Calculated properties

crystal; space group; case; theory; remark; calculated band gap [eV]; expt.
zinc-blende beryllium sulphide; -; -; DD-r2SCANH; -; 4.69; band gap = 5.5 eV
cubic CrBa2SbO6; #225; +1.5% biaxial strain parallel to (111); PBE0; -; 3.43; -
Cd3ZnTe3S; Pmm2; -2% uniaxial strain along [001]; r2SCAN meta-GGA; -; 0.93; -
monoclinic ZrRb2ClI3Br2; #8; -; r2SCAN meta-GGA; -; 2.26; -
wakefieldite (yttrium orthovanadate); -; -; HISS; -; 5.21; band gap = 3.8 eV (zircon, single crystal, optical absorption and reflectance)
Cu2SiSe3; Imm2; -; HSE06 hybrid DFT; doubtful; 0.63; -
RbK4CuSb2; R-3m; -; HSE06 hybrid DFT; -; 1.35; -
monoclinic Al2InSbAs2; #8; -; HISS; -; 1.87; -
rhombohedral La2TeH4; #166; -; HSE06 hybrid DFT; -; 2.57; -
β-HfMo2O8; C2/c; -; HSE06 hybrid DFT; -; 4.44; -
monoclinic KSbO2; #15; -; HSE06 hybrid DFT; -; 3.04; -
B8 aluminum arsenide; -; under uniaxial strain of +2% in the [0001] direction, other dimensions fixed; WC; -; 0.00; unstrained AlAs (phase not stated): band gap = 2.2 eV (at 0 or 4 K)
monoclinic Bi2SrBaO2S3; #8; -; r2SCAN meta-GGA; -; 1.92; -
orthorhombic Sn2OFBr; #67; -; HSE06 hybrid DFT; -; 2.41; -
tetragonal Al2In2Sb3As; #115; -; mTASK; -; 1.38; -
tetragonal Al5GaSb6; #115; -; B1WC; -; 1.64; -